AlB2-type YB2 (P6/mmm) was studied in PBEsol, where its incompressibility equals 173 GPa.
Ba2MoWO8 (I-4) was studied in PET-OMAD-S (machine-learned potential), where its incompressibility equals 60 GPa.
Within PET-OMAD-S (machine-learned potential), MoZrTiN3 (I4mm) is found to have an incompressibility of 246 GPa.
Within PET-OMAD-S (machine-learned potential), strontium diiodide (Fm-3m) is found to have an incompressibility of 22 GPa.
Sr3CdO4 (Pm-3m) was studied in PBEsol, where its incompressibility equals 101 GPa.
Sc2InAlN4 (Cmmm) was studied in PET-OMat-S (machine-learned potential), where its incompressibility equals 193 GPa.
AlB2-type scandium diboride was studied in PBEsol, where its incompressibility equals 200 GPa. In experiments on it, the bulk modulus is 196 GPa (powder, high-pressure X-ray diffraction).
Within PET-MAD-S 1.6 (machine-learned potential), HfNbSi (P3m1) is found to have an incompressibility of 129 GPa.
ScGa2AlN4 (Cmmm) was studied in LDA, where its incompressibility equals 246 GPa.
TiWIrAl (F-43m) was studied in r2SCAN, where its incompressibility equals 224 GPa.
Within PBEsol, CuAu-type InGaP2 is found to have an incompressibility of 76 GPa.
Within PBEsol, Ru2AlSi (P4/mmm) is found to have an incompressibility of 256 GPa.
Li3AgCl4 (Pm-3m) was studied in PET-OMAD-S (machine-learned potential), where its incompressibility equals 41 GPa.
Within PBEsol, Zn2SeS (P-4m2) is found to have an incompressibility of 72 GPa.
LiMgRhSn (F-43m) was studied in PET-OMAD-S (machine-learned potential), where its incompressibility equals 92 GPa.
Within PBEsol, CdSe (Fm-3m) is found to have an incompressibility of 71 GPa. In experiments on CdSe (Fm-3m), the bulk modulus is 74 GPa (6-coordinate, high-pressure phase).